Calculated properties

HfSe2Te2Zr (P-3m1) (-0.5% biaxial strain in the (0001) plane) was studied in rVV10, where its mean atomic volume equals 28 A^3/atom.
Within HISS, Mg2Pb4SSe4Te (C2/m) is found to have a mean atomic volume of 27 A^3/atom.
Within r2SCAN+rVV10, IMgO6Tl (P312) (at 8 GPa) is found to have a mean atomic volume of 11 A^3/atom.
Within AM05, TaS (R-3m) is found to have a mean atomic volume of 15 A^3/atom.
Na2Rb2SeTe (P4mm) was studied in GGA-PBEsol, where its mean atomic volume equals 33 A^3/atom.
HfIr7 (Fm-3m) was studied in r²SCAN, where its mean atomic volume equals 15 A^3/atom.
NiPt2Ru3 (P4/mmm) (+1.5% biaxial strain in the (100) plane) was studied in HSE, where its mean atomic volume equals 14 A^3/atom.
Within DFT-LDA, chalcopyrite ZnSnN2 (I-42d) (at 7.5 GPa) is found to have a mean atomic volume of 13 A^3/atom.
AgBa2Br6Li (R3) was studied in r2SCAN+SOC, where its mean atomic volume equals 32 A^3/atom.
Within GGA-PBEsol, AgCuSn4 (P4/mmm) is found to have a mean atomic volume of 23 A^3/atom.
Within HSE, Al2NiPt (P4/mmm) is found to have a mean atomic volume of 13 A^3/atom.
Within HSE, rutile O2Sn (+3% biaxial strain in the (100) plane) is found to have a mean atomic volume of 12 A^3/atom. Experiment gives unstrained O2Sn (P42/mnm) a volume of 11.92 Å³/atom (diffraction).
Within GGA-PBEsol, CdMgSSe2Zn (Cc) (-1.5% uniaxial strain along [010]) is found to have a mean atomic volume of 24 A^3/atom.
CsF4NaRb2 (Imm2) was studied in r2SCAN+D3(BJ), where its mean atomic volume equals 21 A^3/atom.
Within GGA-PBEsol, ilmenite FeO3Ti (R-3) is found to have a mean atomic volume of 10 A^3/atom. In experiments on it, the volume is 10.53 Å³/atom (diffraction).
Within r2SCAN50, HfK2O6W (Fm-3m) is found to have a mean atomic volume of 12 A^3/atom.